2H-copper aluminum oxide (P63/mmc), +2.4% strain along [11-20], no Poisson relaxation / r²SCAN+D3(BJ) (remark: doubtful) / direction-averaged hole mass mh (harmonic mean): 7.897 mₑ; vs experimental value: unstrained CuAlO2 (delafossite 3R, R-3m): hole mass = 0.6 m_e (single crystal, in the basal plane, 300 K, ARPES)
ordered Zr0.5Ti0.5Te2 (P2/m), (100) biaxial strain, ε = +2.4% / HSE06+D3(BJ) (remark: doubtful: the average over energy may be far from the value at the Fermi level itself, and can even change the other way) / electronic DOS in a window of about ±0.2 eV centered on the Fermi energy: 0.182 states/eV per atom
Ag4InBi (F-43m) / GGA-PBEsol (remark: doubtful) / arithmetic mean of the Voigt and Reuss shear moduli: 18.81 GPa / isotropic Young's modulus in the Voigt–Reuss–Hill (VRH) scheme: 52.64 GPa / c11: 104.9 GPa / c44: 23.74 GPa / Voigt-Reuss-Hill Poisson ratio ν_VRH: 0.399 / isotropic aggregate VP: 3.288 km/s
MnNi6In (P4/mmm) / r²SCAN / net spin moment: 0.8 Bohr magnetons per atom
SrPbBi2 (P4/mmm) / r²SCAN / electronic DOS in a window of about ±0.2 eV centered on the Fermi energy: 0.530 states/eV per atom / avg. Fermi velocity vF: 7.376 10⁵ m/s
W2RuCo5 (Amm2) / r²SCAN (remark: doubtful: a missing or small moment may come from starting with too little spin, or none) / formation energy from the elements: 0.1 eV atom⁻¹
Cu (Fm-3m) / GGA-PBEsol / unit-cell edge length a: 3.568 Å / ρ: 9.291 g/cm3 / mean nearest-neighbour distance: 2.523 Å; vs experimental value: a = 3.62 Å (fcc), density = 8.92 g/cm³ (annealed)
Hf6GaN (R-3) / MACE-MPA-0 (machine-learned potential) / formation energy from the elements: -0.5 eV atom⁻¹